AlN; DFT-PBEsol; bulk modulus: 202 GPa [experiment: bulk modulus 211 GPa (wurtzite)]
NbZr2CN2 in I4mm; MACE-MPA-0 (machine-learned potential); bulk modulus: 264 GPa
Nb$_2$Mo in P$\bar{3}$m1; PET-MAD-S 1.6 (machine-learned potential); bulk modulus: 136 GPa
breithauptite (NiSb) in P63/mmc; AM05; bulk modulus: 129 GPa
HfNb$_3$C$_4$ in Pm$\bar{3}$m; DFT-PBEsol; bulk modulus: 306 GPa
ε-ZrH2 in I4/mmm; PET-MAD-S 1.6 (machine-learned potential) (remark: doubtful: it relaxed to a cell whose proportions differ from the given one's by over 8%); bulk modulus: 95 GPa [experiment: bulk modulus 119 GPa (body-centred tetragonal, powder, synchrotron X-ray diffraction in diamond anvil cell)]
Ga2AlN3 in P-3m1; DFT-PBEsol; bulk modulus: 244 GPa
Sc$_2$AgRh in P4/mmm; PET-OMAD-S (machine-learned potential); bulk modulus: 114 GPa
BaSn in Cmcm; DFT-PBEsol; bulk modulus: 32 GPa
TiRe in Pm$\bar{3}$m; DFT-PBEsol; bulk modulus: 251 GPa
ordered Sc$_{0.25}$Ga$_{0.25}$Al$_{0.5}$N in P4mm, +1% uniaxial strain along [001]; DFT-PBEsol; bulk modulus: 225 GPa
akimotoite (MgSiO$_3$), at 12 GPa; PET-OMAD-S (machine-learned potential); bulk modulus: 251 GPa [experiment: MgSiO3 (R-3): bulk modulus 219 GPa (single crystal, high-pressure single-crystal X-ray diffraction)]
ordered Sc$_{0.5}$In$_{0.5}$N in P3m1, -1% biaxial strain in the (0001) plane; DFT-PBEsol; bulk modulus: 147 GPa
AlGa3Sb4 in P-43m; PET-OMAD-S (machine-learned potential); bulk modulus: 48 GPa
BaMg$_2$Bi$_2$ in P$\bar{3}$m1; AM05; bulk modulus: 36 GPa
ZnSiN2 in R-3m; DFT-PBEsol; bulk modulus: 253 GPa
BeHgS$_2$ in R3m, +1.2% uniaxial strain along [0001]; DFT-PBEsol; bulk modulus: 69 GPa
ordered GaP$_{0.5}$Sb$_{0.5}$ in I$\bar{4}$2d; PET-OMAD-S (machine-learned potential); bulk modulus: 63 GPa
ZnOsO$_4$ in P2/c; DFT-PBEsol; bulk modulus: 155 GPa
Pt; EAM (force field); bulk modulus: 237 GPa [experiment: bulk modulus 280.1 GPa (single crystal, adiabatic)]
rock salt LaS; DFT-PBE; bulk modulus: 83 GPa [experiment: bulk modulus 89 GPa]
ordered InP$_{0.5}$As$_{0.5}$ in I$\bar{4}$2d; DFT-PBEsol; bulk modulus: 61 GPa
ordered Hf$_{0.5}$Ti$_{0.5}$B$_2$ in Pmmm; PET-OMAD-S (machine-learned potential); bulk modulus: 234 GPa
wurtzite SiC, +1.5% biaxial strain in the (0001) plane; DFT-PBEsol; bulk modulus: 199 GPa [experiment: unstrained SiC (β (3C), F-43m): bulk modulus 225 GPa (298 K, from elastic constants)]